Computed values

As measured, GeSe (Pnma) has a band gap of 1.2 eV (optical). We ran HSE06 with spin-orbit coupling on α-GeSe (Pnma) and found that its E$_g$ (HSE06+SOC) is 1.34 eV, its VBM spin splitting (HSE06) is 0.000 meV, its VBM Rashba splitting coefficient calculated with HSE06 is 0.00 eV Å, its conduction-band-edge spin splitting calculated with HSE06 is 0.000 meV, its Rashba parameter at the conduction band minimum (HSE06) is 0.00 eV Å and its valley splitting at the valence band maximum (HSE06) is 0.000 meV.